At the G0W0 from HSE06 with spin-orbit coupling level, rock-salt strontia [Fm$\bar{3}$m] (start: HSE06) shows a theoretical band gap of 6.1 eV. Measurements on SrO (Fm-3m) find a band gap of 5.7 eV. According to HSE06, CuMg$_{2}$GaS$_{4}$ (copper magnesium gallium sulfide) [I$\bar{4}$2m] has a theoretical band gap of 3.0 eV. At the GW (G0W0 from r2SCAN) level, Ba$_{2}$ZnAs$_{2}$ (barium zinc arsenide) [Ibam] (start: r²SCAN) shows a theoretical band gap of 1.4 eV. At the HSE06 level, SrH$_{2}$Cl$_{4}$ [Fdd2] shows a theoretical band gap of 7.0 eV. At the HSE06 level, CdSb$_{2}$O$_{6}$ [P$\bar{3}$1m] shows a theoretical band gap of 3.6 eV. As measured, it has a band gap of 3.48 eV (powder, diffuse reflectance). At the HSE06 level, Zn2PN3 [Cmc21] shows a theoretical band gap of 4.0 eV. In experiments on it, the band gap is 3.7 eV (powder, diffuse reflectance). At the r2SCAN+rVV10 level, NaSrZrSbO$_{6}$ [F$\bar{4}$3m] shows a theoretical band gap of 4.5 eV. At the r²SCAN level, ScHf$_{2}$N$_{2}$ (scandium hafnium nitride) [Immm] shows a theoretical band gap of 0.0 eV. According to HSE06, Rb$_{4}$HfS$_{4}$ (rubidium hafnium sulfide) [I$\bar{4}$2m] has a theoretical band gap of 3.3 eV. According to HSE06, glaserite-type K$_{3}$ScV$_{2}$O$_{8}$ has a theoretical band gap of 4.7 eV. At the r2SCAN+rVV10 level, CuAlSeS [Cc] shows a theoretical band gap of 1.9 eV. At the HSE06 level, MgZn4Te5 [P3m1] shows a theoretical band gap of 2.2 eV. According to r2SCAN+rVV10, rosiaite-type calcium metaantimonate has a theoretical band gap of 3.7 eV. In experiments on it, the band gap is 3.6 eV (layered structure). At the r2SCAN+rVV10 level, YTlSn intermetallic [I4$_{1}$/amd] shows a theoretical band gap of 0.0 eV. According to r2SCANh, Tl$_{4}$PbTe$_{3}$ (thallium lead telluride) [I4/mcm] has a theoretical band gap of 0.8 eV. Experiment gives it a band gap of 0.19 eV (tetragonal, single crystal, ellipsometry / UV-vis diffuse reflectance). According to r2SCAN+rVV10, NaInCl3 [R3] has a theoretical band gap of 2.8 eV.